| Formula | Symmetry | System | Method | Result | experimental value |
|---|---|---|---|---|---|
| Pd2TiIn | Fm-3m | - | SCAN | site-resolved spin magnetic moment of Ti 0.00 Bohr magnetons | - |
| PrLuSe3 | Cmcm | - | DFT-PBEsol | atomic volume 25.4 Å^3/atom | volume = 25.67 Å³/atom (193 K, diffraction) |
| CoTiO3 | R-3 | - | revPBE | atomic volume 10.6 Å^3/atom | volume = 10.31 Å³/atom (diffraction) |
| 2H-WSe2 | P63/mmc | - | optB88-vdW | atomic volume 21.2 Å^3/atom | volume = 20.15 Å³/atom (diffraction) |
| β-MnS | - | - | MS2 | heat of formation -0.83 eV/atom | formation enthalpy = -47.6 kcal/mol (β, sphalerite, 298 K) |
| PrRu4P12 | Im-3 | - | revTPSS | K0 173 GPa | bulk modulus = 207 GPa (filled skutterudite) |
| Zn2MoO4(SeO3) | P2_1 | structure from r2SCAN relaxation | QSGW with the vertex | calculated band gap 7.03 eV | - |
| Ba2CoWO6 | Fm-3m | - | DFT-r2SCAN | net spin moment 0.30 μ_B/atom | saturation moment per atom = 0.21 μB (in a saturating field, 1.6 K, pulsed-field magnetization) |
| CaF2 | Fm-3m | on the r2SCAN structure | RPA | K0 89 GPa | bulk modulus = 86 GPa (from single-crystal elastic constants) |
| B1 LiCl | - | structure from r2SCAN relaxation | LC-ωPBE | calculated Eg^dir 13.23 eV | band gap = 9.4 eV (rock salt, mostly low-temperature values) |
| α-BeH2 | Ibam | - | HSE06+D3 | G (polycrystalline average) 30.2 GPa; aggregate Young's modulus 68.1 GPa; isotropic transverse contraction ratio 0.128; elastic constant C11 62.2 GPa; elastic constant C12 2.8 GPa; elastic constant C13 2.8 GPa | - |
| cubic SiP2 | - | structure from r2SCAN relaxation | DFT-HSE06 | calculated band gap 0.00 eV | SiP2 (Pnma): optical gap = 2.06 eV (5.5 K, A-exciton photoluminescence) |
| CdI2-type MnI2 | - | - | PBE0 | site-resolved spin magnetic moment of Mn 4.63 Bohr magnetons | ordered moment = 4.6 μB (trigonal, for Mn, 1.3 K) |
| β-NaFeO2-type ZnGeN2 | - | - | rVV10 | a-axis length 5.544 Å; lattice parameter b 6.528 Å; cell parameter along the c axis 5.285 Å | a = 5.454, b = 6.441, c = 5.194 Å (diffraction, on the paper's own axes) |
| PbCl2-type BaBr2 | - | - | PET-OMat (a learned potential that was trained on PBE), at its own relaxed structure and not DFT's | atomic volume 35.9 Å^3/atom | volume = 33.90 Å³/atom (diffraction) |
| Be3Al2Si6O18 beryl | - | - | BLYP | atomic volume 12.1 Å^3/atom | volume = 11.64 Å³/atom (diffraction) |